DFT results

Formula, Space group, System, experimental value, Theory, Calculated VBM–CBM gap [eV]
CrCu₈(100) surface, I4/mmm, 7.6 Å thick film, -, HSE06 hybrid DFT, 0.00
Ir3Te2, R32, -, -, GGA-PBEsol, 0.00
MgZn2S2Te, Imm2, "(100) surface, 4.0 Å film", -, GGA-PBEsol, 2.08
In₄PAsSb₂(11-20) surface, P3m1, 8.8 Å thick film, -, HSE06 hybrid DFT, 1.56
Mg₂Si(100) surface, P4/nmm, 10.3 Å thick film, bulk Mg2Si (Fm-3m): band gap 0.77 eV (extrapolated to 0 K), sX-LDA, 0.00
Pt₃ZnPbSb, Amm2, -, -, HSE06 hybrid DFT, 0.00
TiV₂NiSi₂, R-3m, -, -, HSE06 hybrid DFT, 0.00
cristobalite-type GeO₂, P4₁2₁2, -, "GeO2 (rutile, P42/mnm): band gap 4.6 eV (single crystal, spectroscopic ellipsometry)", GW (G0W0 from r2SCAN), 6.67
TaMo₂CN₂(11-20) surface, P-6m2, 4.3 Å thick film, -, HSE06 hybrid DFT, 0.00
rock-salt ZnO, Fm-3m, "(110) surface, 6.0 Å film", "bulk ZnO (P63mc): band gap 3.37 eV (powder, 10 K, photoluminescence)", HSE03, 1.30
InNiGe(110) surface, F-43m, 10.4 Å thick film, -, HSE06 hybrid DFT, 0.00
Au₄AgGa, P2/m, -, -, HISS, 0.00
PtBrCl2, C2/c, -, -, r2SCAN meta-GGA, 1.15
Ti₃Al₂, C2/m, -, -, PBEsol+DMFT, 0.00
Cu₂SiTe₃, Imm2, -, -, HSE06 hybrid DFT, 0.00
MoCr, Fd-3m, -, -, mTASK, 0.00
Ba2UMnS2O4, I4/mmm, -, -, r2SCANh, 1.85
HgP₂(001) surface, P4₃2₁2, 9.8 Å thick film, -, r2SCAN meta-GGA, 1.48
tetragonal LiLuF₄, -, -, band gap 11.0 eV (scheelite), OFR2, 7.12
MgBe₂Se₃(010) surface, Cc, 11.5 Å thick film, -, HSE06 hybrid DFT, 3.71
TaNb5B8, C2, -, -, HSE03+SOC, 0.00
CsCaI3, R-3c, "(10-10) surface, 10.0 Å film", -, r2SCAN meta-GGA, 4.46
LuCoH₃, Cmcm, -, -, HSE06 hybrid DFT, 0.00
BaSF(100) surface, C2/m, 8.8 Å thick film, bulk BaSF (C2/m): band gap 2.7 eV (optical reflectance), r2SCAN meta-GGA, 2.34